First-principles data

- C2H6S2 [P212121]: HSE06+D3(BJ) average volume per atom 11 Å³ per atom
- rhombohedral Pb₂ScBiO₆ (lead scandium bismuth oxide) [R3̄]: HSEsol calculated minimum direct band gap 2.768 eV
- rhombohedral Si₄CSn₃ [R3m]: MS1 mean density of states in a window of roughly ±0.2 eV centred on EF 0.095 states/eV per atom
- monoclinic Zr₇TaSi₈ (zirconium tantalum silicide) [Cm]: PET-OMAD-S (machine-learned potential) softest optical mode frequency at q = 0 (negative if unstable) 98.90 cm⁻¹
- trigonal RuTi₂O₆ (ruthenium titanium oxide) [P312], +1.5% (0001) biaxial strain: mBEEF calculated Eg 0.0 eV
- monoclinic ScBi₃Ru₂O₉ (scandium bismuth ruthenium oxide) [C2/m], pressure: 15 GPa: PBEsol+DMFT maximum dynamically screened moment of a d shell in the paramagnetic state 0.586 Bohr magnetons, largest instantaneous d-shell magnetic moment 1.408 Bohr magnetons, ratio of the quasiparticle effective mass to the band mass 1.923
- triclinic C₈H₅ClN₄ [P1̄], pressure: 4.5 GPa: rVV10 directionally averaged hole effective mass (harmonic mean) 1.215 m_e
- cubic Sn₃P₄ (tin phosphide) [P4̄3m], -0.8% (111) biaxial strain: PBEsol average volume per atom 24 Å³ per atom
- monoclinic FeNi₂Se₄ (iron nickel selenide) [C2/m], ++− spin pattern: LDA mean density of states in a window of roughly ±0.4 eV centred on EF 0.840 states/eV per atom, largest local magnetic moment (spin contribution) 0.336 Bohr magnetons
- L12 Pd₃Sn, -3% (111) biaxial strain: r2SCAN average volume per atom 16 Å³ per atom [measured: unstrained Pd3Sn (Pm-3m): volume 15.61 Å³/atom (diffraction)]
- LuVO3 [Pnma], at 10 GPa: PBEsol average volume per atom 10 Å³ per atom
- monoclinic C₆H₉GaF₃NO [P2₁/c]: SevenNet-l3i5+D3(BJ) (machine-learned potential) (remark: without LO-TO splitting) ω_max(Γ) 3573 cm⁻¹
- monoclinic Ti₆AlGa₂N₃ (titanium aluminum gallium nitride) [C2/m], C2/m ordering, 33% unlike pairs: PET-OMat-S (machine-learned potential) total energy minus that of the C2/m configuration in which 67% of pairs are unlike -0.607 meV per atom
- Sc4Te3S4 [C2/m]: r2SCAN (remark: doubtful) directionally averaged hole effective mass (harmonic mean) 0.398 m_e
- rhombohedral SrBiF₆ (strontium bismuth fluoride) [R3̄m], pressure: 8 GPa: r2SCAN lattice parameter a 7.096 angstrom, cell parameter along the c axis 7.430 angstrom, mass per unit volume 6.314 g/cm³, average nearest-neighbour interatomic distance 2.166 angstrom, mean distance between the strontium site and the 12 closest atoms 2.657 angstrom
- trigonal Co₂AlSi₂ (cobalt aluminum silicide) [P3̄m1]: PBEsol average volume per atom 12 Å³ per atom
- ZrTi4Ir [C2/m]: BEEF-vdW average volume per atom 17 Å³ per atom
- CrB-type yttrium monosilicide, [001]–[010] shear strain: +2.25%: r2SCAN mean density of states in a window of roughly ±0.2 eV centred on EF 0.479 states/eV per atom, mean Fermi speed 4.672 10⁵ m/s, strain energy 1.870 meV per atom, σ_shear 1.200 GPa
- SiSe2 [I4/mcm]: HSE06+D3 calculated Eg 2.9 eV [measured: SiSe2 (phase not stated): band gap 2.4 eV]
- trigonal Ga₄Al₄Te₃SeS₄ [P3m1], ε_[112̄0] = -1.5%, uniaxial: rev-vdW-DF2 average volume per atom 25 Å³ per atom
- Mg14Si5O24 [Pbam], +2% biaxial strain in the (001) plane, other dimensions held: PET-MAD-S 1.6+D3(BJ) (machine-learned potential) strain energy 8.861 meV per atom, average in-plane stress (tensile positive) 7.035 GPa
- tetragonal intermetallic Ca₂Au₄Zn₃Ga [P4̄m2], ε_[110] = -1.5%, uniaxial: vdW-DF-C09 (remark: doubtful) mean density of states in a window of roughly ±0.2 eV centred on EF 0.413 states/eV per atom
- orthorhombic HgBrI [Cmc2₁]: DD-RSH-CAM calculated Eg 4.2 eV [measured: HgBrI (alloy, Cmc21): band gap 2.7 eV (approximate absorption edge from UV-vis diffuse reflectance)]
- tetragonal intermetallic CoNi₃ [I4/mmm]: SevenNet-l3i5 (machine-learned potential) (remark: without LO-TO splitting) ω_max(Γ) 319 cm⁻¹